r2SCAN gives Be2GeSi5As4 (Cm) a formation energy of -0.2 eV per atom.

r2SCAN+rVV10 gives Ga4BiAs3 (P-43m) a shear modulus of 39 GPa and a Young's modulus of 98 GPa.

r2SCAN gives In2O3 (Pnma) a volume of 12 Å³ per atom. In experiments on In2O3 (R-3c), the volume is 12.61 Å³/atom (diffraction).

r2SCAN+U, scaled to measurement gives Mg2ZnO3 (Pnma) (ion: Mn2+, site: Mg) an energy of Mn²⁺'s emission from r2SCAN+U of 1.73 eV.

r2SCAN gives RbHfAsSe (R3m) a shear modulus of 31 GPa and a Young's modulus of 77 GPa.

r2SCAN gives AcRhGe3 (Pm-3n) a density of 8.90 g/cm³, a cohesive energy of 4.72 eV/atom and a states at Fermi level of 0.415 per eV per atom.

HSE06+D3 gives BaSe2 (P63/mmc) a calculated band gap of 2.4 eV.

r2SCAN predicts that NaSr3Pb3Cl13 (R3) has a shear modulus of 7 GPa and a Young's modulus of 19 GPa.

r2SCAN predicts that Sr2Pb3O8 (C2/m) has a formation energy of -1.7 eV per atom.

HSE06 predicts that OsGa2 (Fddd) has a magnetic moment of 0.0 μB per atom.

DD-r2SCANH with spin-orbit coupling gives t-ZrO2 a calculated band gap of 6.4 eV. In experiments on ZrO2 (P42/nmc), the band gap is 5.8 eV (tetragonal).

HSE06 gives CrVO4-type InPO4 (Cmcm) a calculated band gap of 4.5 eV. As measured, it has a band gap of 3.8 eV.

r2SCAN predicts that FeCoSn4 (I422) has a volume of 19 Å³ per atom.

r2SCAN+rVV10 gives a β-MgMoO4(110) slab an ionization energy of 7.2 eV.

r2SCAN+rVV10 gives a KNbTe2(10-2) slab (P21/m) a surface energy of 0.5 J/m².

PBEsol gives ScNi4Sn (F-43m) a shear modulus of 68 GPa and a Young's modulus of 179 GPa.

r2SCAN predicts that ScIrS3 (R-3) has a formation energy of -1.2 eV per atom.

r2SCAN predicts that Co2Pt7 (P63/mcm) (remark: the magnetic order is undecided) has a largest atomic moment of 2.34 μB, a magnetisation of 0.59 T, a size of the spin polarisation at Fermi level of 35 % and a lead of parallel spins over the best other order of 6 meV per magnetic atom.

r2SCAN predicts that Zr6Ni7Sn6 (P-4m2) has a volume of 18 Å³ per atom.

r2SCAN+rVV10 gives a Ge2NbOF7(011) slab (Pc) (remark: perhaps lowered by a distortion) a surface energy of 0.3 J/m².

r2SCAN gives CaHf4Ge4 (P21/c) a mean energy of a set of vacancies of 1.61 eV.

HSE06 gives KLa12Sn2VO24 (R3) a calculated band gap of 1.8 eV.

r2SCAN predicts that Cu21W11Se4S40 (C2) has a volume of 23 Å³ per atom.

r2SCAN gives a LuF3(11-20) slab (P-3c1) a surface energy of 0.7 J/m².